Calculated properties

Calculations on rock salt lanthanum monotelluride in #225 with DFT (r2SCAN) yield a bulk modulus B of 58 GPa. Experimentally, it has a bulk modulus of 60.6 GPa. With PET-MAD-S 1.6 (machine-learned potential), we obtain for K$_2$O (potassium oxide) in #225 a bulk modulus B of 29 GPa. With MACE-MPA-0 (machine-learned potential), we obtain for Ge1 Nb1 Si9 W4 in #107 a bulk modulus B of 267 GPa. With DFT (r2SCAN), we obtain for B1 cadmium telluride a bulk modulus B of 54 GPa. As measured, it has a bulk modulus of 68.7 GPa (6-coordinate, high-pressure phase). With MACE-MPA-0 (machine-learned potential), we obtain for Cu1 Sc1 in #221 (at the lattice parameters of ScAg) a bulk modulus B of 44 GPa. Calculations on Ga1 In1 S1 Se1 in #160 with PBE+D3(BJ) yield a bulk modulus B of 30 GPa. With MACE-MPA-0 (machine-learned potential), we obtain for Fe2 Mn1 Ni9 in #123 a bulk modulus B of 201 GPa. With MACE-MPA-0 (machine-learned potential), we obtain for L12 LuAl$_3$ in #221 (at the lattice parameters of LuGa$_3$) a bulk modulus B of 76 GPa. With DFT (PBE), we obtain for Al1 Ga1 P2 in #115 a bulk modulus B of 80 GPa. Calculations on Li2 S4 Sn1 Zn1 in #82 with SevenNet-0 (machine-learned potential) yield a bulk modulus B of 36 GPa. Calculations on Fe2CoNi2 in I4mm with EAM (force field) (remark: doubtful: it relaxed to a cell whose proportions differ from the given one's by over 8%) yield a bulk modulus B of 141 GPa. Calculations on As1 In3 P1 Sb1 in #156 with SevenNet-l3i5 (machine-learned potential) yield a bulk modulus B of 42 GPa. Calculations on Co1 Fe1 Ni3 Pd3 in #115 with SevenNet-l3i5 (machine-learned potential) yield a bulk modulus B of 128 GPa. Calculations on Al2 In2 P3 Sb1 in #6 with MACE-MPA-0 (machine-learned potential) yield a bulk modulus B of 68 GPa. With DFT (PBEsol), we obtain for Cu2 Ga1 O4 Sc1 in #164 a bulk modulus B of 154 GPa. With PET-OMat-S (machine-learned potential), we obtain for Al1 Be2 Ga1 Ir4 in #166 a bulk modulus B of 236 GPa. Calculations on zinc blende tin carbide in #216 with DFT (PBE) yield a bulk modulus B of 112 GPa. Calculations on epsilon-FeSi-type nickel monosilicide with DFT (r2SCAN) yield a bulk modulus B of 204 GPa. As measured, NiSi (P213) has a bulk modulus of 161 GPa (powder, diamond anvil cell XRD at room temperature). Calculations on C1 Hf1 N1 Nb1 in #123 with PET-MAD-S 1.6 (machine-learned potential) yield a bulk modulus B of 249 GPa. With DFT (PBE), we obtain for Cl1 I3 Na4 in #221 a bulk modulus B of 16 GPa. With DFT (PBE), we obtain for AlP (aluminum phosphide) in #166 a bulk modulus B of 74 GPa. In experiments on AlP (F-43m), the bulk modulus is 95 GPa. Calculations on Ba2 S3 in #109 with PBE+D3 yield a bulk modulus B of 35 GPa. Calculations on Si8 Ti2 W1 Zr1 in #38 with PET-MAD-S 1.6 (machine-learned potential) yield a bulk modulus B of 140 GPa. Calculations on Ge3S2Se in P-3m1 with PET-OMat-S (machine-learned potential) yield a bulk modulus B of 58 GPa. Calculations on FeSi-type osmium monosilicide with PET-OMat-S (machine-learned potential) yield a bulk modulus B of 206 GPa. Calculations on N4 Nb2 Ta1 Zr1 in #166 with MACE-MPA-0 (machine-learned potential) yield a bulk modulus B of 316 GPa. With PET-MAD-S 1.6 (machine-learned potential), we obtain for Hg6 S5 Se1 in #156 a bulk modulus B of 53 GPa. With DFT (PBEsol), we obtain for α-quartz silica a bulk modulus B of 32 GPa. When SiO2 (P3221) is measured, the bulk modulus is 37 GPa (α-quartz). Calculations on Si5 Sn1 in #156 (at the lattice parameters of GeSi$_5$) with GFN1-xTB (tight binding) yield a bulk modulus B of 100 GPa. Calculations on ScIn2GaO6 in R3 with MACE-MPA-0 (machine-learned potential) yield a bulk modulus B of 159 GPa. Calculations on B2 Ga1 N2 P1 in #156 (at the lattice parameters of AlB$_2$N$_2$P) with DFT (PBEsol) yield a bulk modulus B of 236 GPa. Calculations on Zn2SSe in P3m1 with PET-MAD-S 1.6 (machine-learned potential) yield a bulk modulus B of 67 GPa.